* Ca3Co2O6 (C2/c): r2SCAN+U saturation magnetisation μ_0M_s 0.00 T, energy change from FM to the most stable non-FM ordering -1 meV per magnetic atom [experiment: Ca3Co2O6 (Ca3Co2O6-type chain structure, R-3c): saturation moment per atom 0.4364 μB (magnetization)]
* ZrNiAl (P-62m, #189): DFT-r2SCAN volume 15.8 Å3/atom
* Ag2TeSe2S (P21/c, #14): HSEsol magnetic moment 0.00 μB per atom
* WNiP2 (P63/mmc, #194): r2SCAN+rVV10 formation enthalpy -0.52 eV atom⁻¹
* Dy2CdS4 (Fd-3m, #227): DFT-r2SCAN volumetric mass density 5.30 g/cm³, energy above the lowest-energy combination of other phases -1 meV per atom [experiment: density 5.28 g/cm³ (spinel, calculated from lattice parameter)]
* NaLi5O3 (R-3m, #166): DFT-r2SCAN magnetic moment 0.00 μB per atom
* CsBiF6 (Fm-3m): DFT-PBE volumetric mass density 2.95 g/cm³, energy above the lowest-energy combination of other phases 5 meV per atom, E_coh 3.50 eV atom⁻¹
* Lu2O2IBr (Pmma, #51): HSEsol calculated electronic band gap 5.03 eV
* PbB2O3F2 (Iba2, #45): r2SCAN+rVV10 magnetic moment 0.00 μB per atom
* Ti3MoSi8 (C222, #21): DFT-r2SCAN compression modulus 164 GPa
* H2IBrO2 (P-1, #2): r2SCAN+D4 volume 18.9 Å3/atom
* Li4SbO5 (P-1): a learned potential, on a structure that the potential relaxed and DFT didn't volume after relaxation with a machine-learning interatomic potential instead of DFT 9.25 Å3/atom, MLFF formation energy E_form of the MLFF-optimised structure without DFT re-optimisation -1.992 eV atom⁻¹, ML-potential decomposition energy (negative if stable, structure relaxed by the potential and not by DFT) 39 meV per atom
* KGd3S5 (Cmcm, #63): DFT-PBE formation enthalpy -1.97 eV atom⁻¹
* Cd3TeO6 (P21/c): an optimally tuned hybrid (PBE-based) tuned fraction of short-range exact exchange 23.5 %, WF spread Ω for the orbital used to tune the hybrid 0.96 Å²
* ZrAl2Si (I4/mmm): DFT-PBE magnetic moment 0.00 μB per atom
* CdNiF6 (R-3, #148): r2SCAN+rVV10 compression modulus 22 GPa